First-principles data

Si-I was studied in r²SCAN, where its bulk modulus equals 96 GPa. Experiment gives it a bulk modulus of 98 GPa (diamond).
tetragonal Al2CoRu (P4/mmm) was studied in LDA, where its bulk modulus equals 215 GPa.
Cd4S3Te (P3m1) was studied in MACE-MPA-0 (machine-learned potential), where its bulk modulus equals 44 GPa.
Within PET-OMat-S (machine-learned potential), orthorhombic Ga3P2As (Imm2) is found to have a bulk modulus of 70 GPa.
Within PET-OMat-S (machine-learned potential), trigonal Sn6CuAu2In3 (P-3m1) is found to have a bulk modulus of 31 GPa.
Within EAM (force field), CuCo2Ni3 (C2/m) is found to have a bulk modulus of 172 GPa.
rhombohedral GaInNAs (R3m) was studied in vdW-DF, where its bulk modulus equals 55 GPa.
Within PBEsol, orthorhombic HfSnO4 (Cmmm) is found to have a bulk modulus of 207 GPa.
trigonal SnBaAu2O4 (P-3m1) was studied in MACE-MPA-0 (machine-learned potential), where its bulk modulus equals 53 GPa.
Within MACE-MPA-0 (machine-learned potential), rhombohedral AlGa7N2As6 (R3m) is found to have a bulk modulus of 72 GPa.
Within MACE-MPA-0 (machine-learned potential), monoclinic NbLaO4 (P2/c) is found to have a bulk modulus of 127 GPa. In the lab, NbLaO4 (C2/c) shows a bulk modulus of 111 GPa (high-pressure study to 3.3 GPa).
Within PBEsol, MoCoSi (F-43m) is found to have a bulk modulus of 223 GPa.